{"compound": "monoclinic Na₂ZnSiO₄ (sodium zinc orthosilicate)", "space_group": "Pc", "system": "CB electrons", "method": "HSE06+SOC", "Seebeck coefficient (1e+18 cm⁻³ doping, 600 K) [μV/K]": -478, "Seebeck coefficient (1e+19 cm⁻³ doping, 600 K) [μV/K]": -282, "Seebeck coefficient (1e+20 cm⁻³ doping, 600 K) [μV/K]": -112}
{"compound": "β-aluminum fluoride", "method": "r2SCAN meta-GGA", "remark": "without LO-TO splitting", "highest phonon wavenumber at q = 0 (without LO–TO splitting) [1/cm]": 684}
{"compound": "triclinic PbC₁₂N₄H₁₀Cl₂", "space_group": "P1̄", "system": "CB electrons", "method": "HSE06+SOC", "Seebeck coefficient (1e+18 cm⁻³ doping, 600 K) [μV/K]": -688, "Seebeck coefficient (1e+19 cm⁻³ doping, 600 K) [μV/K]": -490, "Seebeck coefficient (1e+20 cm⁻³ doping, 600 K) [μV/K]": -292, "Seebeck coefficient (1e+21 cm⁻³ doping, 600 K) [μV/K]": -94}
{"compound": "orthorhombic Rb₃Al₂(PO₄)₃", "space_group": "Cmc2₁", "method": "r2SCAN meta-GGA", "maximum phonon frequency [1/cm]": 1232, "highest LO phonon frequency at Γ [1/cm]": 1232, "average phonon frequency ⟨ω⟩ [1/cm]": 461, "Debye temperature from the mean phonon frequency [K]": 884, "largest phonon band gap [1/cm]": 189, "phonon zero-point energy E_ZP [meV/atom]": 85.7}
{"compound": "monoclinic CaCoSi₂O₆", "space_group": "C2/c", "method": "r²SCAN+U", "enthalpy of formation [eV per atom]": -2.89}
{"compound": "tetragonal AgTaF₆ (silver hexafluorotantalate)", "space_group": "P4₂/mcm", "system": "CB electrons", "method": "r²SCAN+SOC", "remark": "The electrons are so heavy that they may hop rather than move in bands, which the calculation assumes", "Seebeck coefficient (1e+18 cm⁻³ doping, 900 K) [μV/K]": -842, "Seebeck coefficient (1e+19 cm⁻³ doping, 900 K) [μV/K]": -643, "Seebeck coefficient (1e+20 cm⁻³ doping, 900 K) [μV/K]": -445, "Seebeck coefficient (1e+21 cm⁻³ doping, 900 K) [μV/K]": -248}
{"compound": "triclinic FeSc₂TiO₆", "space_group": "P1", "method": "r²SCAN+U and HSE06", "remark": "signs depend on the cell's orientation", "piezoelectric coefficient e31 [C/m2]": -0.93, "piezoelectric coefficient e32 [C/m2]": -0.75, "piezoelectric coefficient e33 [C/m2]": -1.11, "piezoelectric coefficient e34 [C/m2]": 0.00, "piezoelectric coefficient e35 [C/m2]": -0.30, "piezoelectric coefficient e36 [C/m2]": 0.11}
{"compound": "orthorhombic Cs₂Te₃", "space_group": "Cmc2₁", "system": "hole transport", "method": "HSE06+SOC", "Seebeck coefficient (1e+18 cm⁻³ doping, 900 K) [μV/K]": 147, "Seebeck coefficient (1e+19 cm⁻³ doping, 900 K) [μV/K]": 543, "Seebeck coefficient (1e+20 cm⁻³ doping, 900 K) [μV/K]": 356, "Seebeck coefficient (1e+21 cm⁻³ doping, 900 K) [μV/K]": 156}
{"compound": "monoclinic Sr₂SnVO₆", "space_group": "P2₁/c", "method": "r²SCAN+U and HSE06", "high-frequency dielectric constant ε_∞": 4.49, "ionic dielectric constant ε_ion": 22.9, "RI": 2.12, "birefringence δ": 0.044, "reflectivity below the band gap": 0.129, "electronic polarizability α_e [Å³ per formula unit]": 15.9}
{"compound": "rhombohedral Ta₇Fe₆", "space_group": "R3̄m", "method": "r2SCAN meta-GGA", "α_V/3 at 300 K [10⁻⁶/K]": 6.1, "mean CLTE, 300 K to 1000 K [10⁻⁶/K]": 6.3, "direction-averaged linear thermal expansivity at 300 K from a full quasi-harmonic calculation [10⁻⁶/K]": 6.2, "mode-averaged Grüneisen parameter ⟨γ⟩ at T = 300 K": 1.35, "thermal pressure coefficient γ_V at 300 K [MPa/K]": 3.6, "zero-point lattice expansion ΔV/V [% of volume]": 0.25}
{"compound": "Tm2Si2O7", "space_group": "C2/m", "system": "electrons", "method": "HSE06 hybrid DFT", "(S²σ/τ)_max at T = 300 K [×10¹⁰ W/(m K² s)]": 2.9, "(S²σ/τ)_max at T = 600 K [×10¹⁰ W/(m K² s)]": 8.0, "(S²σ/τ)_max at T = 900 K [×10¹⁰ W/(m K² s)]": 14}
{"compound": "low-temperature phase manganese bismuth", "space_group": "P6₃/mmc", "method": "r2SCAN meta-GGA", "manganese phonon band centre [1/cm]": 146, "bismuth phonon band centre [1/cm]": 73}
{"compound": "Cd(CH4N2S)2(SCN)2·2H2O", "space_group": "P-1", "method": "r²SCAN+rVV10", "constant-volume specific heat capacity at 298 K [kJ/(kg K)]": 0.909}
{"compound": "triclinic K₄PdP₂S₈", "space_group": "P1̄", "method": "r²SCAN+SOC", "conductivity-to-relaxation-time ratio (undoped, most conductive direction, 900 K) [×10¹⁸ per Ω m s]": 7.1e-05, "undoped conductivity-to-relaxation-time ratio in the second most conductive principal direction at 900 K [×10¹⁸ per Ω m s]": 4e-05, "σ/τ (no doping, third principal direction, T = 900 K) [×10¹⁸ per Ω m s]": 2.8e-05}
{"compound": "monoclinic Lu(OH)₂Cl", "space_group": "P2₁/m", "method": "r²SCAN+rVV10", "mean atomic volume [Å3/atom]": 11.2, "expt.": "volume 11.46 Å³/atom (140 K, diffraction)"}
{"compound": "orthorhombic Sr₂SnN₂", "space_group": "Cmce", "system": "at 600 K", "method": "r2SCAN meta-GGA", "phonon frequency below which 50% of the heat is carried [1/cm]": 48, "phonon frequency below which 90% of the heat is carried [1/cm]": 131}